Ni$_2$PI (P-6m2, #187)
functional: PET-OMat-S (machine-learned potential)
lowest Γ-point phonon frequency excluding acoustic modes (imaginary reported as negative): 45.80 cm⁻¹

cubic SrF2 (Fm-3m), +1% biaxial strain in the (110) plane
functional: PET-OMat-S (machine-learned potential)
lowest Γ-point phonon frequency excluding acoustic modes (imaginary reported as negative): 187.1 cm⁻¹

wurtzite GaN (P63mc)
functional: vdW-DF2
lowest Γ-point phonon frequency excluding acoustic modes (imaginary reported as negative): 135.0 cm⁻¹

BaTiTe$_3$ (barium titanium telluride) (P6$_3$/mmc, #194)
functional: WC
lowest Γ-point phonon frequency excluding acoustic modes (imaginary reported as negative): -65.26 cm⁻¹

NbMoN2 (P-3m1)
functional: PET-OMAD-S (machine-learned potential)
lowest Γ-point phonon frequency excluding acoustic modes (imaginary reported as negative): 103.7 cm⁻¹

CaZn$_2$NSb (Pmmm, #47)
functional: PET-OMAD-S (machine-learned potential)
lowest Γ-point phonon frequency excluding acoustic modes (imaginary reported as negative): 71.17 cm⁻¹

hexagonal close-packed yttrium
functional: PBEsol
lowest Γ-point phonon frequency excluding acoustic modes (imaginary reported as negative): 89.51 cm⁻¹

zinc silicon nitride (R3m, #160), +2.4% (0001) biaxial strain, out-of-plane dimension fixed
functional: LDA
lowest Γ-point phonon frequency excluding acoustic modes (imaginary reported as negative): 168.7 cm⁻¹

C (Fd-3m), +0.5% biaxial strain in the (111) plane
functional: non-SCC DFTB (tight binding)
lowest Γ-point phonon frequency excluding acoustic modes (imaginary reported as negative): 1338 cm⁻¹

SrZn$_2$ intermetallic (Fd-3m, #227)
functional: PET-MAD-S 1.6 (machine-learned potential)
lowest Γ-point phonon frequency excluding acoustic modes (imaginary reported as negative): 51.81 cm⁻¹

MgZn3S4 (P3m1)
functional: PBEsol
lowest Γ-point phonon frequency excluding acoustic modes (imaginary reported as negative): 50.63 cm⁻¹

hexagonal Li3P (P63/mmc), +3% biaxial strain in the (0001) plane
functional: PBE+D3
lowest Γ-point phonon frequency excluding acoustic modes (imaginary reported as negative): 121.1 cm⁻¹

4H-SiC (P63mc), -1.5% biaxial strain in the (0001) plane
functional: PBE
lowest Γ-point phonon frequency excluding acoustic modes (imaginary reported as negative): 190.5 cm⁻¹
average electronic part of the relative permittivity: 7.071
static refractive index n(0) averaged over directions: 2.659
Δn (n$_e$ − n$_o$): 0.081
measured: SiC (4-layer polytype, P63mc): size of the birefringence = 0.0543 (doped, at 584 nm, interference fringes in a prism); unstrained SiC (4-layer polytype, P63mc): electronic permittivity = 6.78 (along c, fit to measured refractive indices); unstrained SiC (4H, P63mc): refractive index = 2.6 (300 K, approximate, below the gap and above infrared absorption bands)

BiSbSe$_2$Te (R3m, #160), +2.4% (0001) biaxial strain, out-of-plane dimension fixed
functional: PET-OMAD-S+D3(BJ) (machine-learned potential)
lowest Γ-point phonon frequency excluding acoustic modes (imaginary reported as negative): 48.77 cm⁻¹

MoWS$_4$ (molybdenum tungsten sulfide) (P-6m2, #187)
functional: LDA
lowest Γ-point phonon frequency excluding acoustic modes (imaginary reported as negative): 32.63 cm⁻¹

layered perovskite Sr2MoO4 (I4/mmm)
functional: r²SCAN
lowest Γ-point phonon frequency excluding acoustic modes (imaginary reported as negative): 106.9 cm⁻¹

Na$_2$OsSe$_4$ (sodium osmium selenide) (P-62m, #189)
functional: SevenNet-l3i5 (machine-learned potential)
lowest Γ-point phonon frequency excluding acoustic modes (imaginary reported as negative): 19.16 cm⁻¹

InAl$_4$Sb$_5$ (indium aluminum antimonide) (Cm, #8)
functional: SevenNet-l3i5 (machine-learned potential)
lowest Γ-point phonon frequency excluding acoustic modes (imaginary reported as negative): 37.21 cm⁻¹

AlGa (P4/mmm), at 6 GPa
functional: MACE-MPA-0 (machine-learned potential)
lowest Γ-point phonon frequency excluding acoustic modes (imaginary reported as negative): 161.2 cm⁻¹

NaYAsBr (R3m, #160), (0001)-plane biaxial strain: -1%
functional: LDA
lowest Γ-point phonon frequency excluding acoustic modes (imaginary reported as negative): 76.84 cm⁻¹
average electronic part of the relative permittivity: 6.897

delafossite copper indium oxide, (0001)-plane biaxial strain: +1.5%
functional: PET-OMAD-S (machine-learned potential)
lowest Γ-point phonon frequency excluding acoustic modes (imaginary reported as negative): 116.8 cm⁻¹

SrHfO3 (Pm-3m), at 20 GPa
functional: LDA
lowest Γ-point phonon frequency excluding acoustic modes (imaginary reported as negative): -74.02 cm⁻¹
average electronic part of the relative permittivity: 4.408
static refractive index n(0) averaged over directions: 2.099
Δn (n$_e$ − n$_o$): 0.000

YTlO3 (R32)
functional: r2SCAN+D3(BJ)
lowest Γ-point phonon frequency excluding acoustic modes (imaginary reported as negative): 104.9 cm⁻¹

SiC$_7$ (P-43m, #215), (001)-plane biaxial strain: +2.4%
functional: PBEsol
lowest Γ-point phonon frequency excluding acoustic modes (imaginary reported as negative): 513.8 cm⁻¹

Hf2ZrSSe5 (P3m1), +0.8% biaxial strain in the (0001) plane
functional: MACE-MPA-0+D3(BJ) (machine-learned potential)
lowest Γ-point phonon frequency excluding acoustic modes (imaginary reported as negative): 17.29 cm⁻¹

RuCoSi$_2$ (ruthenium cobalt silicide) (P2$_1$, #4)
functional: MACE-MPA-0 (machine-learned potential)
lowest Γ-point phonon frequency excluding acoustic modes (imaginary reported as negative): 135.0 cm⁻¹

GaAl$_2$AsSb$_2$ (Imm2, #44), at 3 gigapascals
functional: r²SCAN
lowest Γ-point phonon frequency excluding acoustic modes (imaginary reported as negative): 65.32 cm⁻¹

HfWN2 (P-6m2)
functional: PBEsol
lowest Γ-point phonon frequency excluding acoustic modes (imaginary reported as negative): 133.8 cm⁻¹

Ga$_5$P$_2$As$_2$Sb (Imm2, #44)
functional: r²SCAN
lowest Γ-point phonon frequency excluding acoustic modes (imaginary reported as negative): 52.53 cm⁻¹

zinc-blende CdTe (F-43m), -1.2% biaxial strain in the (001) plane
functional: PBE
lowest Γ-point phonon frequency excluding acoustic modes (imaginary reported as negative): 132.6 cm⁻¹

CaSrHf$_2$O$_6$ (calcium strontium hafnium oxide) (P4/mmm, #123)
functional: SevenNet-0 (machine-learned potential)
lowest Γ-point phonon frequency excluding acoustic modes (imaginary reported as negative): -129.4 cm⁻¹

Cd$_6$SeTe$_5$ (Cm, #8)
functional: Stillinger-Weber (force field)
lowest Γ-point phonon frequency excluding acoustic modes (imaginary reported as negative): 55.91 cm⁻¹